* niobium (Nb), (110) face, 9.4 Å film: PBEsol (remark: doubtful: it includes the strain energy of another functional's geometry) surface energy 2.32 J/m2; vs expt.: Nb (Im-3m): mean surface energy = 2.21 J/m² (at melting point, in vacuum, zero creep)
* InAl5N6 (P3m1), C substituting for N (site 4 of 6), 16.7% C: LDA lattice constant a 3.137 Å, lattice constant c 15.72 Å, mean distance from the doped site to its 4 nearest neighbours 2.094 Å, change in volume per atom 1.219 %
* (100)-oriented KZnBi surface (No. 129), 4.7 Å film: PBEsol surface energy 0.31 J/m2
* reidite (ZrSiO4) (I41/a), (001) surface, 13.1 Å film: PBEsol electron affinity 3.32 eV
* HfTiS2Se2, Bi incorporated on the Hf sublattice in a sheet, 16.7% Bi: PBE height between the outermost atoms 3.138 Å, mean distance from the doped site to its 6 nearest neighbours 2.810 Å, change in area per atom 1.612 %
* (0001)-oriented rhombohedral indium(III) oxide surface, 7.3 Å film: HSE06@PBE ionization energy 7.92 eV; vs expt.: In2O3 (Ia-3): ionisation energy = 8.15 eV
* thallium bismuth selenide (TlBiSe2) (No. 166), (11-20) face, 10.8 Å film: PBEsol work function 4.43 eV; vs expt.: TlBiSe2 (R-3m): work function = 4.7 eV ((001) face, 300 K, He I photoemission with sample bias)
* (110)-oriented LaSO surface (No. 64), 13.4 Å film: r2SCAN surface energy 0.97 J/m2